Calculated properties

Task: estimate the HSE06 result for Pb$_{3}$Bi$_{2}$Te$_{6}$ (lead bismuth telluride) (Cmcm) (remark: without spin-orbit coupling).
Answer: calculated energy band gap 0.8 eV

Q: What does HSE06 give for CsSnTeF (P4mm)?
A: The calculated energy band gap is 0.7 eV.

Task: estimate the r2SCAN result for Sc$_{2}$NaB$_{2}$O$_{2}$ (R$\bar{3}$m).
Answer: calculated energy band gap 0.0 eV

Task: estimate the an optimally tuned hybrid with spin-orbit coupling result for ZnAg$_{2}$SiO$_{4}$ (Pc).
Answer: calculated energy band gap 3.8 eV

Q: What does HSE06 give for tetragonal CuB₃P₂S₂ (No. 115)?
A: The calculated energy band gap is 1.2 eV.

Q: What does HSE06 give for YAg2Zn2V3O12 (I41/acd)?
A: The calculated energy band gap is 3.4 eV.

Task: estimate the HSE06 result for Sr7Pb2Be6Ti8O31 (C2).
Answer: calculated energy band gap 3.3 eV

Task: estimate the G0W0 with spin-orbit coupling result for NH$_{4}$AlGeO$_{4}$ (Pna2$_{1}$).
Answer: calculated energy band gap 7.4 eV

Q: What does HSE06 give for KAuO$_{2}$ (potassium aurate) (Cmce)?
A: The calculated energy band gap is 3.3 eV.

Q: What does r2SCAN give for rhombohedral Ba₃LaRuO₆ (No. 167)?
A: The calculated energy band gap is 0.6 eV.

Q: What does r2SCAN give for Er$_{2}$O$_{6}$S (C2/c) (remark: 4f levels left out)?
A: The calculated energy band gap is 6.1 eV.

Q: What does DD-RSH-CAM give for orthorhombic magnesium silicon nitride?
A: The calculated energy band gap is 6.5 eV.
Experiment gives MgSiN2 (Pna21) a band gap of 5.6 eV (wurtzite-type superstructure, orthorhombic, powder, X-ray absorption and emission spectroscopy).